Computed values

* antimony(III) fluoride [C2]: r2SCAN+rVV10 volume 16.6 Å³/atom; vs measured: SbF3 (Ama2): volume 16.76 Å³/atom (diffraction)
* cesium hexafluorobismuthate [R-3]: r2SCAN+rVV10 volume 17.7 Å³/atom; vs measured: volume 18.78 Å³/atom (diffraction)
* DyPt3Ga2 [P63/mmc]: r²SCAN volume 17.1 Å³/atom
* LiCaBS3 [P-62c]: r2SCAN+rVV10 volume 21.6 Å³/atom
* sodium gallate [R-3m]: r²SCAN volume 10.3 Å³/atom; vs measured: NaGaO2 (Pna21): volume 13.12 Å³/atom (diffraction)
* selenium(IV) oxide [Cc]: GGA-PBEsol volume 15.1 Å³/atom; vs measured: SeO2 (P42/mbc): volume 14.75 Å³/atom (286 K, diffraction)
* Y2CF2 [P-3m1]: r²SCAN volume 14.7 Å³/atom
* K2NbOBr4 [P4mm]: r2SCAN+rVV10 volume 28.9 Å³/atom
* antimony oxybromide [C2/m]: r2SCAN+D4 volume 24.1 Å³/atom
* ZrNb2AsTe3 [P2_1/m]: r2SCAN+rVV10 volume 25.7 Å³/atom
* NaGe2H2(OH) [R-3m]: r2SCAN+rVV10 volume 14.7 Å³/atom
* BaIn2Te4 [I422]: r2SCAN+rVV10 volume 37.4 Å³/atom
* cesium tin fluoride [Pm-3m]: r²SCAN volume 21.2 Å³/atom; vs measured: CsSnF3 (P21/c): volume 22.72 Å³/atom (296 K, diffraction)
* LiAlCl4 [I41/a]: r2SCAN+rVV10 volume 24.2 Å³/atom; vs measured: LiAlCl4 (P21/c): volume 24.63 Å³/atom (diffraction)
* Li2GeSe3 [Cmc2_1]: r²SCAN volume 23.9 Å³/atom
* YNiGe2 [Immm]: r²SCAN volume 17.5 Å³/atom